Simulation summary

ilmenite-type NbLiO3, +2% (11-20) biaxial strain, out-of-plane dimension fixed | CHGNet 0.3.0 (machine-learned potential) | energy relative to the unstrained cell: 3.738 meV/atom | mean in-plane stress, positive in tension: 2.416 GPa
MnTe (F-43m, #216) | PBEsol+DMFT (remark: not the ground state) | largest lasting moment of a d shell in the paramagnet: 4.826 μB | largest instantaneous moment of a d shell: 4.843 μB
open-framework Si (Si24), -1.6% uniaxial strain parallel to [010] | SevenNet-l3i5 (machine-learned potential) | volume: 22 Å³ per atom [experiment: unstrained Si (Fd-3m): volume 20.02 Å³/atom (diffraction)]
alpha-PbO2, +1% uniaxial strain parallel to [100] | GGA-PBEsol | lowest optical phonon at the zone centre (negative if imaginary): 77.07 cm⁻¹
Mo3S3Se2Te (Cm), -1.5% biaxial strain in the (001) plane | MACE-MPA-0+D3(BJ) (machine-learned potential) | lowest optical phonon at the zone centre (negative if imaginary): 99.86 cm⁻¹
BiCdRbBr3Cl3 (P1, #1) | GGA-PBEsol (remark: without LO-TO splitting) | highest zone-center phonon frequency: 225 cm⁻¹
Sr2SeH2 (P-3m1, #164) | r²SCAN+D4 | formation energy: -1.3 eV per atom
Hf2S (P6_3/mmc, #194) | AM05 | density of states within about 0.2 eV of the Fermi level: 0.456 states/eV per atom
HgAu2GeS2Te2 (C2, #5) | GGA-PBEsol | density: 7.487 g/cm³ | mean distance to the nearest neighbour: 2.405 Å | lattice constant a: 13.59 Å | lattice constant b: 5.503 Å | lattice constant c: 6.215 Å | β of the conventional cell: 109.7 °
Pt2Rb3KH4 (P-4m2, #115), -2.4% uniaxial strain parallel to [100] | r²SCAN | volume: 26 Å³ per atom
GaInPSb (P3m1, #156), +6.75% [0001]/[1-100] shear strain | HSE | calculated smallest direct gap: 0.518 eV | energy relative to the unstrained cell: 10.43 meV/atom | shear stress: 1.800 GPa
wurtzite BeTe (P63mc), +1.2% biaxial strain in the (0001) plane | r²SCAN | lattice constant a: 4.037 Å | lattice constant c: 6.566 Å | density: 4.896 g/cm³ | mean distance to the nearest neighbour: 2.463 Å | shortest distance from Be to its first shell of neighbours: 2.463 Å | longest distance from Be to its first shell of neighbours: 2.471 Å [experiment: unstrained BeTe (zincblende, F-43m): density 5.09 g/cm³ (calculated density)]
Zn4S2SeTe (Pm), +0.8% uniaxial strain along [100] | r²SCAN (remark: without LO-TO splitting) | highest zone-center phonon frequency: 307 cm⁻¹
TiCsO6Cl (P312, #149), -1.2% (0001) biaxial strain | r²SCAN | strain normal to the (0001) plane: 0.587 %
ScCdS2 (R-3m, #166), lattice parameters set to MgScS2 values | r²SCAN | lowest optical phonon at the zone centre (negative if imaginary): 129.5 cm⁻¹
L12 Fe3Ga (Pm-3m) | GGA-PBEsol | volume: 12 Å³ per atom [experiment: volume 12.67 Å³/atom (diffraction)]
AgNaK2O2 (P-4m2, #115) | r²SCAN (remark: doubtful) | mean electronic relative permittivity: 3.928 | long-wavelength refractive index (mean over directions): 1.982
Pb5S2Se2Te (R3m, #160) | r²SCAN+rVV10 | formation energy: -0.7 eV per atom
SnBa3O4 (I4/mmm, #139) | optB88-vdW | volume: 20 Å³ per atom
cubic TiC, +1% uniaxial strain parallel to [111] | HISS | lowest optical phonon at the zone centre (negative if imaginary): 517.1 cm⁻¹
NiPtFe (I4mm, #107), +1.6% (110) biaxial strain | MS1 | volume: 13 Å³ per atom
NaAsS2 (Cc, #9) | GGA-PBEsol | volume: 23 Å³ per atom [experiment: NaAsS2 (P21/c): volume 23.13 Å³/atom (diffraction)]
Mo5Lu (P4/mmm, #123), -1% uniaxial strain parallel to [100] | r²SCAN | volume: 17 Å³ per atom
In2ScYN4 (C2/m, #12) | HSE | calculated band gap: 3.0 eV
Zn2AuCaSi (I4mm, #107) | r²SCAN+SOC | volume: 19 Å³ per atom
Fe3GeAl2 (P4/mmm, #123) | HSE03 (remark: doubtful: the cell isn't fully relaxed) | net magnetic moment: 1.2 μB per atom
AlIn3P2Sb2 (Pmm2, #25) | r²SCAN | hole mass (harmonic mean over directions): 0.117 m_e
Hf2N (Pnnm, #58) | MACE-MPA-0 (machine-learned potential) | volume: 15 Å³ per atom
Hf2S3Te (P3m1, #156) | r²SCAN+rVV10 | lowest optical phonon at the zone centre (negative if imaginary): 17.33 cm⁻¹
GaKO2 (P6_3/mmc, #194), lattice parameters set to KScO2 values | LDA | static dielectric constant: 17
YLiS2 (P4/mmm, #123) | GGA-PBEsol | calculated band gap: 0.2 eV
γ-AlTi | GGA-PBEsol | density of states within about 0.2 eV of the Fermi level: 0.917 states/eV per atom | mean Fermi velocity: 3.632 10⁵ m/s